Simulation summary

monoclinic Ag₂BaGeSe₃S (Cm, no. 8) ((010) biaxial strain, ε = +1.5%) was studied in DFT-PBEsol, where its V/N equals 25.5 Å³ per atom.

Sn3SeTe2 (Pmmn) was studied in CHGNet 0.3.0 (machine-learned potential) (remark: doubtful: it relaxed to a cell whose proportions differ from the given one's by over 8%), where its V/N equals 31.5 Å³ per atom.

cubic Hf₄BP₃ (Pm3̄m, no. 221) (P = 1.5 GPa) was studied in DFT-r2SCAN, where its V/N equals 16.7 Å³ per atom.

Within PET-OMAD-S (machine-learned potential), rhombohedral Sn₆GeSi₃ (R3m, no. 160) ((0001) biaxial strain, ε = +1.5%) is found to have a V/N of 29.2 Å³ per atom.

Within rVV10, monoclinic C₅FeO₅ (C2/c, no. 15) (P = 3 GPa) is found to have a V/N of 13.0 Å³ per atom. As measured, C5FeO5 (C2/c) at ambient pressure has a volume of 16.01 Å³/atom (diffraction).

Within DFT-r2SCAN, monoclinic Hf₃RhCo₄Ir₄ intermetallic (P2/m, no. 10) is found to have a V/N of 14.6 Å³ per atom.

Within rev-vdW-DF2, monoclinic Au₂GeO₃ (P2₁/m, no. 11) is found to have a V/N of 14.2 Å³ per atom.

Within DFT-HSE06, beta-Lu₂Si₂O₇ is found to have a V/N of 12.7 Å³ per atom. As measured, it has a volume of 12.51 Å³/atom (293 K, diffraction).

polar orthorhombic HfO₂ (Pca2₁, no. 29) was studied in DFT-r2SCAN, where its V/N equals 11.1 Å³ per atom. Experiment gives HfO2 (P21/c) a volume of 11.53 Å³/atom (diffraction).

Within DFT-r2SCAN, trigonal B₄P₂AsSb (P3m1, no. 156) is found to have a V/N of 13.7 Å³ per atom.

ZrSe2O6 (P-3m1) (+3% biaxial strain in the (0001) plane) was studied in r2SCAN+D3(BJ), where its V/N equals 15.9 Å³ per atom.

cristobalite-type GeO₂ (P4₁2₁2, no. 92) ((100) biaxial strain, ε = +2.4%) was studied in DFT-PBEsol, where its V/N equals 15.5 Å³ per atom. As measured, unstrained GeO2 (P42/mnm) has a volume of 9.26 Å³/atom (diffraction).

Within rVV10, monoclinic Zr₂S₃Se (Cm, no. 8) is found to have a V/N of 19.6 Å³ per atom.

Within DFT-r2SCAN, tetragonal Ca₃YPt₄ intermetallic (I4/mmm, no. 139) (uniaxial [001] strain of -0.75%) is found to have a V/N of 20.8 Å³ per atom.

Within BLYP, cubic zirconium aluminum nitride (Zr₇AlN₂) (Fm3̄m, no. 225) is found to have a V/N of 19.2 Å³ per atom.

trigonal Mg₃Pd₄Hg₂ intermetallic (P3̄m1, no. 164) was studied in DFT-r2SCAN, where its V/N equals 16.9 Å³ per atom.